| formula | space group | system | experiment | theory | remark | result |
|---|---|---|---|---|---|---|
| Ta2TiVC4 | C2/m, No. 12 | -2% uniaxial strain along [010] | - | GGA-PBEsol | - | density of states within about 0.2 eV of the Fermi level 0.398 states/eV per atom; energy relative to the unstrained cell 6.718 meV/atom; uniaxial stress, positive in tension -10.54 GPa |
| Hg2ZnS2Se | P3m1 | -3% uniaxial strain along [1-100] | - | PET-OMat-S (machine-learned potential) | - | volume 25.5 Å³ per atom |
| CuAlI4 | - | sheet | - | GLLB-SC | - | mean electron mass 0.55 electron masses |
| cubic AlSb | - | - | volume = 28.86 Å³/atom (diffraction) | LDA | - | volume 28.4 Å³ per atom |
| LiAsF6 | R-3 | on the lattice of LiPF6 | - | PBE+D3 | - | mean electron mass 1.28 electron masses |
| MnAlF5 | Cmcm, No. 63 | no spin | - | LDA | doubtful: it includes the strain energy of another functional's geometry | energy relative to the ferromagnetic start 3321 meV per Mn atom |
| Gd3ZnC | Pm-3m | - | - | SevenNet-0 (machine-learned potential) | - | shear modulus (Hill average) 33.91 GPa; Young's modulus (Hill average) 88.48 GPa; elastic constant C11 150.9 GPa; elastic constant C12 37.82 GPa; elastic constant C44 23.77 GPa; Poisson's ratio (Hill average) 0.305 |
| In3AlP2As2 | Cm, No. 8 | - | - | r²SCAN | doubtful: it includes the strain energy of another functional's geometry | energy of formation -0.45 eV per atom |
| LaPb2TaO6 | C2/m, No. 12 | +2.4% biaxial strain in the (001) plane | - | GGA-PBEsol | - | hole mass (harmonic mean over directions) 0.777 m_e; energy relative to the unstrained cell 6.512 meV/atom; mean in-plane stress, positive in tension 2.800 GPa |
| Li2V3NbO8 | R-3m | - | - | GGA-PBE | - | net moment 0.40 μB per atom |
| ZnSiBi2 | P4/mmm, No. 123 | - | - | GGA-PBEsol | - | lowest optical phonon at the zone centre (negative if imaginary) 37.40 cm⁻¹ |
| Ni2PdCuSn4 | P2/m, No. 10 | - | - | GGA-PBEsol | - | density 8.851 g/cm³; mean distance to the nearest neighbour 2.581 Å; lattice constant a 5.140 Å; lattice constant b 4.018 Å; lattice constant c 6.924 Å; β of the conventional cell 90.12 ° |